DFT results

| Compound | Symmetry | Functional | Volume [Å³ per atom] | measured |
|---|---|---|---|---|
| Sc3GaS6 | Cmc21 | DFT-r2SCAN | 19.9 | - |
| TmCuB$_{5}$O$_{10}$ | Ibam | r²SCAN+U | 9.7 | TmCuB5O10 (Iba2): volume = 9.78 Å³/atom (diffraction) |
| CaNi$_{2}$Al$_{9}$ | I4$_{1}$/amd | DFT-r2SCAN | 16.0 | - |
| Sc$_{5}$CN$_{4}$ | I4/m | DFT-r2SCAN | 11.7 | - |
| TaCu5 | P4/mmm | DFT-r2SCAN | 12.6 | - |
| HfMnZn$_{17}$ | R3m | DFT-r2SCAN | 14.8 | - |
| Hf2MoPd | P4/mmm | DFT-r2SCAN | 18.1 | - |
| LaY$_{2}$NpO$_{8}$ | P2/m | DFT-r2SCAN | 13.2 | - |
| Ba$_{2}$PbPuS$_{5}$ | Cmc2$_{1}$ | r²SCAN+rVV10 | 27.9 | - |
| K$_{2}$CeNpN$_{4}$ | P2/m | DFT-r2SCAN | 17.3 | - |
| hexagonal-diamond Ge | - | DFT-r2SCAN | 22.8 | Ge (Fd-3m): volume = 22.64 Å³/atom (298 K, diffraction) |
| TlHgV$_{2}$Br$_{8}$ | P1 | r²SCAN+U+rVV10 | 32.8 | - |
| ZrV$_{2}$B$_{6}$ | P6/mmm | DFT-r2SCAN | 8.8 | - |
| CaMgSi | F-43m | DFT-r2SCAN | 25.5 | CaMgSi (Pnma): volume = 22.93 Å³/atom (296 K, diffraction) |
| BiIn$_{2}$AlSe$_{6}$ | C2/c | r²SCAN+rVV10 | 29.0 | - |
| BiSnF$_{7}$ | P2$_{1}$/c | DFT-r2SCAN | 15.5 | - |